LDA predicts that a neutral Nb-site vacancy in tetragonal niobium oxytribromide in P-42_1m (40-atom supercell) (remark: doubtful) has a theoretical widest gap in the density of states around E_F of 0.855 eV.
HSE06 gives substitutional vanadium on the Mg site in orthorhombic magnesium germanium nitride (1 of 8 replaced) a theoretical widest gap in the density of states around E_F of 1.598 eV, a theoretical gap between the highest occupied and lowest unoccupied levels of 1.458 eV, a total spin moment per cell of 3 μB and a largest local spin magnetic moment μ_spin of 2.261 μB. Experiment gives MgGeN2 (Pna21) a band gap of 4.28 eV (film, optical transmittance).
HSE06 gives substitutional C on the P site in orthorhombic Al2NP in Pmc2_1 (6.25% C-doped) (remark: doubtful: the cell isn't fully relaxed) a theoretical widest gap in the density of states around E_F of 1.217 eV and a theoretical gap between the highest occupied and lowest unoccupied levels of 0.000 eV.
DD-r²SCANH predicts that substitutional Pb on the Sn site in tetragonal Mg3Se4Sn in I-42m (1 of 5 replaced) has a theoretical widest gap in the density of states around E_F of 2.218 eV and a theoretical gap between the highest occupied and lowest unoccupied levels of 2.218 eV.